We ran PBE on Ba3ZnP2S [P4/mmm] (at 1 GPa) and found that its ΔV/V is -2.696 %.

We ran LDA on Ba2ScGaO4F2 [I4/mmm] (+0.5% biaxial strain in the (110) plane) and found that its strain energy Es is 0.375 meV atom⁻¹ and its mean in-plane normal stress in the tension-positive convention is 1.160 GPa.

When smithsonite (ZnCO3) [R-3c] (+1.5% biaxial strain in the (0001) plane, other dimensions held) is calculated with MACE-MPA-0 (machine-learned potential), the strain energy Es is 4.156 meV atom⁻¹ and the mean in-plane normal stress in the tension-positive convention is 4.355 GPa.

When LuCdSn [F-43m] is calculated with rSCAN, the volume is 26.1 Å3/atom.

When W2MoS6 [P3m1] (-1.5% biaxial strain in the (0001) plane) is calculated with r²SCAN+D3(BJ) (remark: without LO-TO splitting), the maximum zone-center phonon frequency (no LO-TO splitting) is 482 1/cm.

We ran optB88-vdW on W2Mo2S3Te5 [Pm] (+1.5% uniaxial strain along [100]) and found that its volume is 24.5 Å3/atom.

When TiSn2GeO8 [Cmm2] is calculated with PBE, the heat of formation is -1.97 eV/atom.

We ran WC on In2GaAlO6 [P-6m2] (-1.5% biaxial strain in the (0001) plane) and found that its electron band mass is 0.24 m_0.

We ran PBE on WTi2VO8 [C2/m] (-0.5% biaxial strain in the (010) plane) and found that its DOS within ~0.4 eV of EF is 0.464 states/eV per atom, its spin polarisation in the vicinity of the Fermi level is 50.63 %, its largest single-site spin moment (m_max) is 1.760 μ_B, its strain energy Es is 0.708 meV atom⁻¹ and its mean in-plane normal stress in the tension-positive convention is -1.821 GPa.

When Sn2GeSi [P-4m2] is calculated with r²SCAN+rVV10, the theoretical minimum direct band gap is 0.345 eV.

We ran PBEsol on NbSe2F [Amm2] (at 6 GPa) and found that its volume is 23.8 Å3/atom.

When Ba2ZnAsBi [Ima2] is calculated with HSE06@PBE, the theoretical minimum direct band gap is 0.883 eV.

We ran PBE on AuSn2 [I4/mmm] (-1.2% biaxial strain in the (001) plane) and found that its strain energy Es is 1.772 meV atom⁻¹ and its mean in-plane normal stress in the tension-positive convention is -1.032 GPa.

When In3SbBi2 [Pmm2] (-1% biaxial strain in the (001) plane) is calculated with PBE+D3, the mean in-plane normal stress in the tension-positive convention is -0.555 GPa.

We ran r²SCAN+rVV10 on SnMgO2 [P4mm] and found that its theoretical bandgap is 1.75 eV.

When Ta3NbN4O4 [Cm] (+1% biaxial strain in the (001) plane) is calculated with PBEsol, the theoretical minimum direct band gap is 2.201 eV.

We ran RPBE on Hg2SSe [P63mc] and found that its theoretical bandgap is 0.00 eV.

We ran HSE06+D3(BJ) on MgZnO2 [R-3m] (+0.5% uniaxial strain along [11-20]) and found that its theoretical bandgap is 4.03 eV. Experiment gives Mg0.5Zn0.5O (alloy) a band gap of 4.5 eV (film).

We ran SCAN on NbP [I41md] and found that its theoretical bandgap is 0.00 eV. As measured, it has a band gap of 0 eV (non-centrosymmetric tetragonal, metallic, no gap).

We ran PBE on Zr4CN3 [Cmmm] (-0.75% biaxial strain in the (001) plane) and found that its DOS within ~0.2 eV of EF is 0.288 states/eV per atom, its strain energy Es is 2.265 meV atom⁻¹ and its mean in-plane normal stress in the tension-positive convention is -3.798 GPa.

We ran PW91 on SrCeO3 [P3m1] (-1.5% biaxial strain in the (0001) plane) and found that its theoretical bandgap is 1.97 eV.

We ran MACE-MPA-0 (machine-learned potential) on Pb2CuIn [P4/mmm] and found that its heat of formation is 0.24 eV/atom.

When LiNbO2 [P63/mmc] (+1% biaxial strain in the (0001) plane) is calculated with MACE-MPA-0 (machine-learned potential) (remark: without LO-TO splitting), the maximum zone-center phonon frequency (no LO-TO splitting) is 521 1/cm.

When W2O3Te3 [Cmmm] is calculated with PBEsol, the volume is 23.1 Å3/atom.

When K3Cu3As2 [R-3m] (-1.5% biaxial strain in the (0001) plane) is calculated with PBE (remark: doubtful), the electron band mass is 0.37 m_0.

When SnPb3O4 [I4mm] (-2.4% biaxial strain in the (001) plane) is calculated with rev-vdW-DF2, the volume is 19.5 Å3/atom.

We ran PBE+D3(BJ) on Au2Ga2SSe3 [P3m1] and found that its heat of formation is -0.12 eV/atom.

We ran r2SCAN on LaYAl2O6 [I-42m] (-4.5% uniaxial strain along [001]) and found that its strain energy Es is 22.64 meV atom⁻¹ and its stress along the uniaxial loading direction (positive for tension) is -15.85 GPa.

When a nanosheet of BiScSe2Te is calculated with PBE, the IP is 5.93 eV.

When InBiCr2O6 [R3] is calculated with PBE, the ρ is 7.103 g/cc, the mean nearest-neighbor separation is 2.060 angstrom, the lattice parameter a is 5.477 angstrom, the unit-cell edge length c is 14.14 angstrom and the mean distance between the indium site and the 6 closest atoms is 2.195 angstrom.

We ran MACE-MPA-0 (machine-learned potential) on Pd2Ni2GeSi3 [Pm] and found that its heat of formation is -0.48 eV/atom.

When a nanosheet of NiTe (+3.6% biaxial strain in its plane) is calculated with PBE, the DOS within ~0.2 eV of EF is 0.937 states/eV per atom and the mean in-plane stress (σxx + σyy)/2 (negative in compression) is 1.498 N/m.